First-principles data

PBEsol+D3 gives the (010) surface plane of ordered Cd$_{0.4}$Zn$_{0.6}$Se$_{0.4}$Te$_{0.6}$ in #8 (6.4 Å film) an electron affinity of 3.51 eV. PET-MAD-S 1.6 (machine-learned potential) gives Mg5Se4Te in I-4m2 a ΔE$_{f}$ of -1.39 eV/atom. v2-sregTM predicts that the neutral Vac$_{Se}$ defect (next to 2 Cd and 4 Sn) in Cd$_{3}$Se$_{4}$Sn in #123 (32-atom cell) has a DOS near E$_{F}$ (about ±0.4 eV) of 0.150 states/eV per atom. hybrid DFT (HSE06) gives Hg4Mg6S2TeSe7 in Pm (remark: doubtful: it includes the strain energy of another functional's geometry) an energy of mixing ΔE$_{mix}$ (reference states: Hg$_{2}$Mg$_{3}$SSe$_{4}$ and Hg$_{2}$Mg$_{3}$STe$_{4}$, both in space group R3m) of -14.06 meV per atom. DFT (r2SCAN) gives BiNbO$_{4}$ in #88 a calculated lowest direct bandgap of 3.456 eV. In experiments on BiNbO4 (P-1), the band gap is 3.36 eV (powder, diffuse reflectance). PET-OMAD-S (machine-learned potential) predicts that the (10$\bar{1}$1) surface plane of Ag$_{4}$Au in #166 (7.4 Å film) has a γ$_{surf}$ of 1.18 J m⁻². HISS gives the Cd$_{Al}$ defect (10-fold site) in Al$_{2}$Pd in #62 (1 in 16) a DOS near E$_{F}$ (about ±0.4 eV) of 0.121 states/eV per atom. PBEsol+SOC gives Pt substituting for Pd in U2PdS4 in Fdd2 (1 in 4) (remark: doubtful: the moment doesn't fit the electron count, so bands are partly filled on this k-mesh) a total spin magnetic moment of the cell of 13.31 Bohr magnetons, a largest on-site spin moment of 1.624 Bohr magnetons and a max. abs. orbital moment on a single atom of 2.089 Bohr magnetons.